DFT results

[PET-OMat-S (machine-learned potential)] MgCd₂ZnSe₄ (Amm2): volume = 27.5 Å³/atom
[PBEsol] LaLuP₂ (P4/mmm): volume = 23.7 Å³/atom
[PBEsol] AgAl (P2₁3): volume = 16.4 Å³/atom; vs experiment: AgAl (R-3m): volume = 17.18 Å³/atom (diffraction)
[r²SCAN] K₂Mg₃GeP₄ (C222): volume = 24.6 Å³/atom
[PET-OMat-S (machine-learned potential)] LaYO3 (P3m1): volume = 15.2 Å³/atom
[MACE-MPA-0 (machine-learned potential)] HfRuTiSi₂ (I-4m2): volume = 15.5 Å³/atom
[HSE03] Te (tellurium) (P3₁21): volume = 35.8 Å³/atom; vs experiment: volume = 33.77 Å³/atom (diffraction)
[BEEF-vdW] CsKPH (P3m1): volume = 34.7 Å³/atom
[r²SCAN] Ta₅V (Cmmm), +1.5% biaxial strain in the (010) plane: volume = 17.5 Å³/atom
[vdW-DF-cx] InAl5As3P3 (P3m1): volume = 22.6 Å³/atom
[rev-vdW-DF2] La2AlSi (Pmc21): volume = 26.9 Å³/atom
[LDA] Ni₄AlGe₃ (Im-3m): volume = 12.0 Å³/atom
[MS1] ZnTiF6 (Fm-3m): volume = 14.9 Å³/atom
[GAM] IrSiGe (Pmn2₁): volume = 16.3 Å³/atom
[r²SCAN] HfAl₇ (Fm-3m): volume = 16.6 Å³/atom
[HSE06] BaMgPH (P6₃mc), -1% biaxial strain in the (0001) plane: volume = 22.7 Å³/atom
[HSE06] PtAu₂ (C2/m), -1.2% uniaxial strain along [100]: volume = 16.7 Å³/atom
[HSE06] Sc2InN3 (Immm), at 10 GPa: volume = 11.3 Å³/atom
[GAM] AgAuZnGeTe₄ (I-4): volume = 33.3 Å³/atom
[r2SCAN+SOC] Ta2Co (I4/mcm), -1% biaxial strain in the (110) plane: volume = 15.1 Å³/atom; vs experiment: unstrained Ta2Co (I4/mcm): volume = 15.49 Å³/atom (diffraction)
[r²SCAN] BaRuAs (P4/nmm): volume = 29.2 Å³/atom
[r²SCAN] ZnNbF6 (P312), +2.4% biaxial strain in the (0001) plane: volume = 13.1 Å³/atom
[HSE06] CdHfO₃ (cadmium hafnate) (R-3): volume = 13.2 Å³/atom
[PET-MAD-S 1.6 (machine-learned potential)] AgAlO₂ (silver aluminate) (I-42d): volume = 12.7 Å³/atom; vs experiment: AgAlO2 (P63/mmc): volume = 11.09 Å³/atom (diffraction)
[HSE06] LaPdCuZn (R3m), -3.6% biaxial strain in the (11-20) plane: volume = 19.6 Å³/atom
[HSE06] PdGaO₂ (R-3m): volume = 11.3 Å³/atom
[r²SCAN] Ba₃MgAg₂ (P4/mmm): volume = 36.5 Å³/atom
[HSE06] Ca3SeSi3 (Cmmm): volume = 31.9 Å³/atom
[PET-OMat-S (machine-learned potential)] Mg₂Zn₂S₃Se (P3m1): volume = 22.5 Å³/atom
[MACE-MPA-0 (machine-learned potential)] Nb3Mo4Cu (I4/mmm): volume = 16.4 Å³/atom
[r²SCAN] Ti₂SiGe₃ (Cm): volume = 15.5 Å³/atom
[LDA] CO₂ (carbon dioxide) (R-3m), at 6 GPa: volume = 10.0 Å³/atom; vs experiment: CO2 (Pa-3) at ambient pressure: volume = 14.82 Å³/atom (150 K, diffraction)